{"formula": "half-Heusler NbCoGe", "xc": "DFT-HSE06", "computed band gap [eV]": 1.6}
{"formula": "Li2Si2O5", "sg": "Ccc2, orthorhombic", "xc": "DFT-HSE06", "computed band gap [eV]": 7.1}
{"formula": "PdCrNbO6", "sg": "P-421m, tetragonal", "xc": "DFT-HSE06", "computed band gap [eV]": 1.2}
{"formula": "Ba4PtSb2", "sg": "I-42d", "xc": "DFT-HSE06", "computed band gap [eV]": 0.8}
{"formula": "NiPd2P4S2", "sg": "P21/c, monoclinic", "xc": "DFT-HSE06", "computed band gap [eV]": 1.9}
{"formula": "Cu2CdSiTeS3", "sg": "Cm", "xc": "DFT-HSE06", "computed band gap [eV]": 1.7}
{"formula": "Ca2BiTaO6", "sg": "P21, monoclinic", "xc": "DFT-r2SCAN", "computed band gap [eV]": 4.0}
{"formula": "PtSnO4", "sg": "Pmn21, orthorhombic", "xc": "DFT-r2SCAN", "computed band gap [eV]": 1.4}
{"formula": "LiWSbO6", "sg": "R3", "xc": "DFT-HSE06", "computed band gap [eV]": 4.1}
{"formula": "inverse perovskite K3AuO", "xc": "DFT-HSE06", "computed band gap [eV]": 1.5}
{"formula": "Li2CaGe2Te4", "sg": "R-3m, rhombohedral", "xc": "DFT-HSE06", "computed band gap [eV]": 2.1}
{"formula": "CaMg2P2", "sg": "P-3m1", "xc": "DFT-r2SCAN", "computed band gap [eV]": 1.8}
{"formula": "ruarsite (RuAsS)", "xc": "DFT-HSE06", "computed band gap [eV]": 1.6, "experiment": "optical gap 1.2 eV (arsenopyrite type, 298 K, approximate, diffuse reflectance)"}
{"formula": "Al2Si2O7", "sg": "C2/m, monoclinic", "xc": "DFT-HSE06", "computed band gap [eV]": 7.3}
{"formula": "Sr2C12HF", "sg": "P-6m2, hexagonal", "xc": "DFT-r2SCAN", "computed band gap [eV]": 0.0}
{"formula": "Sc2ZrN3", "sg": "Immm, orthorhombic", "xc": "DFT-r2SCAN", "computed band gap [eV]": 0.0}
{"formula": "orthorhombic perovskite BiInO3", "sg": "Pna21, orthorhombic", "xc": "HSEsol", "computed band gap [eV]": 4.2}
{"formula": "Bi6TeO12", "sg": "P-1, triclinic", "xc": "DFT-HSE06", "computed band gap [eV]": 3.6}
{"formula": "MgGaAlSiN4", "sg": "I-4", "xc": "DFT-HSE06", "computed band gap [eV]": 4.5}
{"formula": "SrNd3Te4", "sg": "R-3m, rhombohedral", "xc": "DFT-r2SCAN", "remark": "4f levels left out", "computed band gap [eV]": 0.0}
{"formula": "Ta4C3", "sg": "P63/mmc, hexagonal", "xc": "DFT-PBEsol", "computed band gap [eV]": 0.0}
{"formula": "RbSb3Se5", "sg": "P21/c", "xc": "DD-RSH-CAM with spin-orbit coupling", "computed band gap [eV]": 1.8}
{"formula": "WZ InP", "xc": "G0W0 with spin-orbit coupling", "computed band gap [eV]": 1.5, "experiment": "InP (P63mc): band gap 1.42 eV (nanostructure, 300 K, photoluminescence)"}
{"formula": "Cs3WO3N", "sg": "P212121, orthorhombic", "xc": "DFT-r2SCAN", "computed band gap [eV]": 3.6}
{"formula": "AgAs2", "sg": "C2/m", "xc": "DFT-HSE06", "computed band gap [eV]": 0.0}
{"formula": "GeAs", "sg": "Cmcm, orthorhombic", "xc": "DFT-r2SCAN", "computed band gap [eV]": 0.0, "experiment": "GeAs (monoclinic layered, C2/m): band gap 0.8 eV (single crystal, 77 K, scanning tunnelling spectroscopy)"}
{"formula": "Tl4CdNb2O8", "sg": "C2", "xc": "DFT-HSE06", "computed band gap [eV]": 3.6}
{"formula": "Ag2ZnGeTe4", "sg": "I-42m", "xc": "DFT-HSE06", "computed band gap [eV]": 0.3}
{"formula": "Rb2BaGeTe4", "sg": "P213, cubic", "xc": "DFT-HSE06", "computed band gap [eV]": 1.6}
{"formula": "Y2Mo4O15", "sg": "P21/c, monoclinic", "xc": "DFT-r2SCAN", "computed band gap [eV]": 3.8, "experiment": "optical gap 3.5 eV (roughly, from a Tauc plot for an indirect gap, at an unstated temperature, by diffuse reflectance, on a powder)"}
{"formula": "P2O3", "sg": "P21/c, monoclinic", "xc": "DFT-HSE06", "computed band gap [eV]": 4.4}
{"formula": "Mg2AgB3", "sg": "R-3m", "xc": "DFT-r2SCAN", "computed band gap [eV]": 0.0}